formula  symmetry  case  theory  remark  V/N [Å³/atom]  lab value
HgBe$_4$SSe$_4$  #160  -  GGA-PBEsol  -  18.3  -
MnAu$_5$  #189  -  r²SCAN  -  17.2  -
corundum-type V2O3  R-3c  -  GGA-PBEsol  doubtful  9.4  volume 9.91 Å³/atom (diffraction)
HfTaNbC$_3$  #156  biaxially strained by +1.2% in the (11$\bar{2}$0) plane  PET-MAD-S 1.6 (machine-learned potential)  -  11.8  -
delafossite CoPdO$_2$  #166  -  vdW-DF-cx  -  10.2  -
ScPt2Zn  I4/mmm  -  r²SCAN  -  15.6  -
Pt5Au  P4/mmm  at 15 GPa  TPSS  -  14.9  -
BaSr$_3$S$_4$  #123  at 2 GPa  r²SCAN+SOC  -  28.0  -
MoSSe  #31  -  vdW-DF3-opt2  -  19.4  -
PbHg$_4$Se$_2$Te$_3$  #160  -  MACE-MPA-0 (machine-learned potential)  -  36.6  -
Sr$_2$OTe  #129  -  GGA-PBEsol  -  26.5  -
Cd$_2$GeSiSb$_4$  #82  at 3 GPa  HSE  -  29.3  -
ZnCdSn$_2$P$_2$As$_2$  #5  -  HSE  -  25.5  -
trigonal RbLaS2 (rubidium lanthanum sulfide)  P-3m1, No. 164  -  r²SCAN  -  31.2  RbLaS2 (R-3m): volume 30.54 Å³/atom (293 K, diffraction)
SrAl$_2$O$_4$  #11  -  AM05  -  11.2  SrAl2O4 (P21): volume 13.71 Å³/atom (diffraction)
MgAgF$_4$  #14  -  GGA-PBEsol  -  12.5  -